formula; space group; case; experiment; theory; calculated E_gap [eV]
β-NaFeO2-type magnesium silicon nitride; -; +2.4% uniaxial strain along [100]; unstrained MgSiN2 (wurtzite-type superstructure, orthorhombic, Pna21): band gap = 5.6 eV (powder, X-ray absorption and emission spectroscopy); vdW-DF-cx; 4.12
SrBiBS4; C2/m; +1.2% biaxial strain in the (100) plane; -; rev-vdW-DF2; 1.87
Ru2Co2Ni; P2/m; -; -; HSE06; 0.00
LiScPtSn; F-43m; +3% biaxial strain in the (001) plane, other dimensions held; -; HSEsol; 0.90
BiSbTe3; C2/m; -; -; HSE06+D3(BJ); 0.75
Ca2AgAu5Ga4; Immm; -; -; PBEsol; 0.00
InGa5Te3Se3; Cm; -; -; rVV10; 0.43
FrSr2F5; I4/mmm; -; -; DD-r2SCANH; 10.75
Cd3Zn3S2Se4; Cm; -; -; HSE06; 2.03
Ti2HgIBr3; Cm; -; -; PBEsol; 0.19
ordered Mg0.6Zn0.4O; R-3m; +1.6% biaxial strain in the (0001) plane, other dimensions held; -; HSE06; 4.49
KTlInNbTe4; I222; -; -; PBE0; 2.18
ordered SrTe0.75S0.25; Pm-3m; -; -; PBEsol; 1.67
CsKS; R-3m; -; -; vdW-DF; 1.96
Ge2SiC; P-4m2; at 6 GPa; -; HSE06; 0.00
MoCr5; C2/m; -; -; HSEsol; 0.00
zinc oxide; F-43m; -; band gap = 3.27 eV (zinc blende); HSE06@PBE; 2.45
Tl3SCl; C2/m; -; -; HSE06; 0.59
SrZnO2; Pnma; -; SrZnO2 (Pnma): band gap = 3.95 eV (nanostructure, optical absorption edge); r2SCAN+D4; 2.78
BaIrGa2; R-3m; -; -; HSE06; 0.00
CaZrO3; R-3; -; -; r2SCAN+D3(BJ); 5.40
CuCo2Al3; P4/mmm; on the lattice of AgCo2Al3; -; r2SCAN; 0.00
cubic indium phosphide; F-43m; -; band gap = 1.29 eV (zinc-blende); LDA; 0.51
GeAsSe; Pnna; -3% biaxial strain in the (001) plane; -; HSE06+D3(BJ); 2.58
MgIn3; I4/mmm; -; -; HISS; 0.00
SrLaLiSSe2; Cmcm; -; -; HISS+SOC; 2.78
In2AgZn; Pm; on the lattice of Au2AgZn; -; BEEF-vdW; 0.00
Sr2Ca2Mg2AsP3; Cm; -; -; r2SCAN; 1.42
Au3InSnBi; R3; +1.8% shear strain between [11-20] and [1-100]; -; HSE06; 0.00
SrAu4Ag; F-43m; -; -; rMGGAC; 0.00
NiSe6Br2; P-1; on the lattice of PdSe6Br2; -; PBE0; 2.53
Sc3ZrCu2; P4/mmm; +2.4% biaxial strain in the (001) plane; -; PBEsol; 0.00